AuCu2PSe4 (space group I-42m), on the lattice of AgCu2PSe4; r2SCANh; calculated E$_{g}$^dir 0.699 eV
PbSiO$_{4}$ (space group P222$_{1}$); HSE06 hybrid DFT; calculated E$_{g}$^dir 3.035 eV
Al$_{2}$Sr$_{3}$O$_{6}$ (space group I4/mmm); vdW-DF-cx; calculated E$_{g}$^dir 2.242 eV [experiment: Al2Sr3O6 (Pa-3): band gap 6.3 eV]
Ag$_{2}$BaTe$_{2}$ (space group I4/mmm); GGA-PBEsol; calculated E$_{g}$^dir 0.623 eV
Li2BiIO6 (space group Fm-3m); HSE06 hybrid DFT (remark: doubtful: two programs disagree under PBEsol); calculated E$_{g}$^dir 3.704 eV
Sr2BiSbO6 (space group R-3), at 4 GPa; DD-RSH-CAM; calculated E$_{g}$^dir 5.071 eV
quartz (SiO$_{2}$) (space group P3$_{2}$21), +2% biaxial strain in the (0001) plane; HSE06 hybrid DFT; calculated E$_{g}$^dir 8.005 eV [experiment: unstrained SiO2 (P42/mnm): optical gap 8.75 eV (single crystal, 290 K, optical absorption threshold)]
CuLaS$_{2}$ (space group P3m1); r2SCANh; calculated E$_{g}$^dir 2.951 eV